Simulation summary

With r²SCAN+U, we obtain for Rb3LiMn2ScF11 in Fmmm a theoretical least direct gap of 3.60 eV.
With HSE06, we obtain for GdO$_2$ in C2/m, monoclinic a theoretical least direct gap of 5.74 eV.
Calculations on CuNa$_2$Sb in Cmcm, orthorhombic with HSEsol yield a theoretical least direct gap of 1.20 eV, a theoretical band gap with spin-orbit coupling of 0.97 eV, a density of 3.98 g/cm³ and an energy above competing phases of -12 meV/atom.
With HSE06, we obtain for Ba2BiGaO6 in Fm-3m a theoretical least direct gap of 0.31 eV.
With HSEsol, we obtain for O$_4$PtS in P4$_2$/m, tetragonal a theoretical least direct gap of 4.51 eV, a theoretical band gap with spin-orbit coupling of 4.09 eV, a density of 5.84 g/cm³ and an energy above competing phases of -71 meV/atom.
Calculations on BaTe$_6$WY$_2$ in P$\bar{1}$, triclinic with r2SCAN yield a theoretical least direct gap of 0.82 eV.
Calculations on MnRhO2(SeO3) in P21/c with HSE06+D3 yield a theoretical least direct gap of 0.12 eV and a density of 5.86 g/cm³.
With HSE06, we obtain for MgTe in P4$_2$/mmc, tetragonal a theoretical least direct gap of 0.90 eV and a theoretical band gap with spin-orbit coupling of 0.73 eV. In the lab, MgTe (F-43m) shows a band gap of 3.6 eV and a band gap of 3.5 eV (quoted in the Experimental column of Table 1).
Calculations on P$_2$Se$_6$Sr in P1, triclinic with r2SCAN yield a theoretical least direct gap of 1.29 eV.
With HSE06, we obtain for O$_4$Sn$_3$ in P4$_2$/mbc, tetragonal a theoretical least direct gap of 2.46 eV and a theoretical band gap with spin-orbit coupling of 2.35 eV. In the lab, O4Sn3 (phase not stated) shows an optical gap of 2.73 eV (microwave-hydrothermal flower-like microspheres).
Calculations on InLiTe$_2$ in P$\bar{4}$m2, tetragonal with HSE06 yield a theoretical least direct gap of 1.69 eV. Measurements on InLiTe2 (chalcopyrite, I-42d) find a band gap of 1.46 eV.
With HSE06, we obtain for O$_6$TcTi$_2$ in Pbcn, orthorhombic a theoretical least direct gap of 2.93 eV.
With r2SCAN, we obtain for Cu$_2$GeMoO$_6$ in Ima2, orthorhombic a theoretical least direct gap of 1.64 eV.
With r²SCAN+U, we obtain for Co$_4$MnO$_5$ in Imm2, orthorhombic a theoretical least direct gap of 1.30 eV.
With r²SCAN+U, we obtain for Ca$_2$CrO$_6$Ti in P2$_1$/c, monoclinic a theoretical least direct gap of 0.83 eV.
With HSE06, we obtain for K$_2$SnZn in Cmcm, orthorhombic a theoretical least direct gap of 0.95 eV and a theoretical band gap with spin-orbit coupling of 0.60 eV.